{"formula": "Rb3LuCl6", "sg": "R-3", "xc": "SevenNet-0 (machine-learned potential)", "min. optical phonon freq. at Γ (imag. as negative) [cm⁻¹]": 30.01}
{"formula": "Mn2W", "sg": "C2/m", "xc": "AM05", "remark": "doubtful: it includes the strain energy of another functional's geometry", "formation energy [eV per atom]": 0.1}
{"formula": "SnHgCu2Te2Se2", "sg": "Fmm2", "xc": "DFT-r2SCAN", "formation energy [eV per atom]": -0.2}
{"formula": "MgCdO2", "sg": "Pmmn", "case": "on the lattice of MgZnO2", "xc": "r2SCANh", "computed energy gap [eV]": 3.1}
{"formula": "CuMo2", "sg": "I4/mmm", "case": "on the lattice of Mo2Al", "xc": "DFT-HSE06", "computed energy gap [eV]": 0.0}
{"formula": "SnGe3RuP4", "sg": "P1", "xc": "DFT-r2SCAN", "hole effective mass mh* harmonically averaged over directions [m_0]": 1.123, "highest Γ-point phonon frequency of the simulation cell [cm⁻¹]": 398.7, "mixing energy relative to Ge4RuP4 and Sn4RuP4 in the P1 structure [meV/atom]": 35.34}
{"formula": "K2PbF2Cl2", "sg": "I4/mmm", "xc": "DFT-r2SCAN", "formation energy [eV per atom]": -2.3}
{"formula": "LaPdGaAl2", "sg": "Imm2", "xc": "MACE-MPA-0 (machine-learned potential)", "min. optical phonon freq. at Γ (imag. as negative) [cm⁻¹]": 75.03}
{"formula": "Ba2CuNiGe6", "sg": "Amm2", "case": "at 8 GPa", "xc": "DFT-HSE06", "volume per atom [Å³/atom]": 19}
{"formula": "YAuSTe", "sg": "R-3m", "case": "on the lattice of LaAuSTe", "xc": "MS-B86bl", "average DOS within approximately ±0.2 eV of the Fermi level [states/eV per atom]": 0.029}
{"formula": "AuPd2", "sg": "I4/mmm", "xc": "DFT-PBEsol", "remark": "without LO-TO splitting", "highest optical phonon frequency at Γ [cm⁻¹]": 196}
{"formula": "SnCu3", "sg": "P63/mmc", "xc": "DFT-r2SCAN", "volume per atom [Å³/atom]": 14, "observed": "SnCu3 (Cmcm): volume = 14.27 Å³/atom (293 K, diffraction)"}
{"formula": "CaSF6", "sg": "C2", "xc": "WC", "remark": "doubtful", "electron effective mass [m_0]": 3.78}
{"formula": "PbZn2CdSe2Te2", "sg": "Cm", "xc": "DFT-r2SCAN", "remark": "doubtful: the cell and its end members may not have kept one structure", "mixing energy relative to PbCd3Se2Te2 and PbZn3Se2Te2 in the Cm structure [meV/atom]": 1.604}
{"formula": "InBiCl6", "sg": "P312", "xc": "MN12-SX", "computed energy gap [eV]": 3.6}
{"formula": "wolframite-type NiMoO4", "sg": "P2/c", "case": "+1% biaxial strain in the (010) plane", "xc": "DFT-HSE06", "remark": "not the ground state", "longest center-to-vertex distance in the Ni coordination polyhedron [angstrom]": 2.107, "lattice strain perpendicular to the (010) planes [%]": -0.938}
{"formula": "ZnPtBa", "sg": "P63/mmc", "case": "+2% uniaxial strain along [11-20]", "xc": "PET-OMat-S (machine-learned potential)", "strain energy per atom [meV/atom]": 1.245, "applied uniaxial stress (σ > 0 for tension) [GPa]": 0.770}
{"formula": "CuLi2", "sg": "I4/mmm", "case": "on the lattice of Ag2Cu", "xc": "DFT-PBEsol", "in-plane ρ0 × λ (⊥ c) [10⁻¹⁶ Ω m²]": 8.706, "ρλ figure of merit for c-axis transport [10⁻¹⁶ Ω m²]": 12.13}
{"formula": "PtTiGe", "sg": "P63mc", "xc": "PET-OMAD-S (machine-learned potential)", "stiffness matrix element C44 [GPa]": 52.80, "Hill-averaged Poisson ratio": 0.354, "longitudinal sound speed in the polycrystalline material [km s⁻¹]": 4.393, "polycrystalline shear wave velocity [km s⁻¹]": 2.087, "elastic-constant Debye temperature TD [K]": 278.1}
{"formula": "CoPdFe2Mn2", "sg": "P2/m", "xc": "DFT-PBEsol", "remark": "doubtful", "K0 [GPa]": 151}
{"formula": "KHI2", "sg": "I4/mcm", "case": "+3% biaxial strain in the (001) plane", "xc": "PET-OMat-S (machine-learned potential)", "strain energy per atom [meV/atom]": 4.957, "mean in-plane stress (negative in compression) [GPa]": 0.666}
{"formula": "zircon (ZrSiO4)", "case": "+3% biaxial strain in the (110) plane", "xc": "DFT-r2SCAN", "min. optical phonon freq. at Γ (imag. as negative) [cm⁻¹]": 154.7, "average ε∞": 3.935, "n_avg (long-wavelength limit, mean over directions)": 1.984, "observed": "unstrained ZrSiO4 (zircon, I41/amd): electronic permittivity = 3.84 (at optical frequencies, approximate), refractive index = 1.92 (at 589 nm, 293 K)"}
{"formula": "Al2BaTe4", "sg": "P4/nbm", "xc": "DFT-PBEsol", "computed energy gap [eV]": 1.4}
{"formula": "Fr2MoAgCl6", "sg": "Fm-3m", "case": "on the lattice of Fr2MoAgBr6", "xc": "optB88-vdW", "magnetization M [μB per atom]": 0.3}